Calculated properties

SCAN gives rock-salt SrO [Fm-3m] (at 5 GPa) (remark: without LO-TO splitting) a top zone-centre optical mode of 249 1/cm. Measurements on SrO (Fm-3m) at ambient pressure find a highest zone-centre phonon of 224.2 cm⁻¹ (TO mode).
SevenNet-0 (machine-learned potential) gives Ga₃AlAs₂Sb₂ [Cm] (remark: without LO-TO splitting) a top zone-centre optical mode of 304 1/cm.
MEAM (force field) gives TiAl₂ [Cmmm] (uniaxially strained by -2.4% along [100]) (remark: without LO-TO splitting) a top zone-centre optical mode of 382 1/cm.
DFT (LDA) gives tin antimonide [P6/mmm] (remark: without LO-TO splitting) a top zone-centre optical mode of 131 1/cm.
MEAM (force field) gives MnFe₂CoNi₈ [P4/mmm] (remark: without LO-TO splitting) a top zone-centre optical mode of 302 1/cm.
DFT-PBEsol gives ZrVC2 [P4/mmm] (remark: without LO-TO splitting) a top zone-centre optical mode of 735 1/cm.
SevenNet-0 (machine-learned potential) gives MgBi₂SnO₆ [Cm] (remark: without LO-TO splitting) a top zone-centre optical mode of 627 1/cm.
PBE+D3(BJ) predicts that beta-tellurium trioxide (pressure: 5 GPa) (remark: without LO-TO splitting) has a top zone-centre optical mode of 676 1/cm.